Simulation summary

Crystal	Symmetry	System	measured	Functional	Remark	Result
RbOH·H₂O	Cmc2₁, No. 36	-	-	r²SCAN+D3	-	density 2.98 g/cm³; energy above competing phases -48 meV/atom
Li2Ba2Y3H12	I4mm	-	-	DFT-r2SCAN	-	net magnetic moment 0.00 μB per atom
Na3CuF4	Cm	-	-	r²SCAN+rVV10	-	formation energy -2.52 eV per atom
Mn2F3	P-3m1	-	-	r²SCAN+U	-	formation energy -2.50 eV per atom
Li₂NaP₃Zn₃	R3m, No. 160	no spin	-	r²SCAN+rVV10	-	formation energy -0.51 eV per atom
rutile-type iron difluoride	-	-	ordered moment = 4 μB (for Fe, 23 K); FeF2 (amorphous): saturation moment per atom = 1.3 μB (film, approximate; saturated at high field, below 21 K, magnetization)	DFT-r2SCAN	-	largest atomic moment 3.39 μB; magnetisation 0.00 T; lead of parallel spins over the best other order -34 meV per magnetic atom
FeMn₄Sb₅	C2/c, No. 15	transition: Curie	-	PBE disordered spins, mean field	-	mean-field Curie temperature from disordered spins 599 K
PPd₂Zn	Pmn2₁, No. 31	-	-	DFT-r2SCAN	-	net magnetic moment 0.00 μB per atom
rubidium tetrachloroaurate(III)	I4/mcm, No. 140	-	RbAuCl4 (layered ABX4 type, monoclinic, C2/c): optical gap = 2.37 eV (powder absorption spectroscopy)	DFT-HSE06	-	calculated band gap 2.89 eV
HfTaW6Mo	P-3m1	-	-	DFT-r2SCAN	-	calculated band gap 0.00 eV
TiTaN2	P63/mmc	-	-	DFT-PBE	-	density 10.47 g/cm³; cohesive energy 7.37 eV/atom; states at Fermi level 0.64 per eV per atom
SbSeI	Pnma	gap: HSE06, wavelength: 589, thickness: 500	-	r²SCAN with independent particles and HSE06's gap, where absorption reaches 1 per μm	by direct transitions alone, 0.11 eV above the indirect gap	photon energy at which absorption reaches 1 per μm 2.03 eV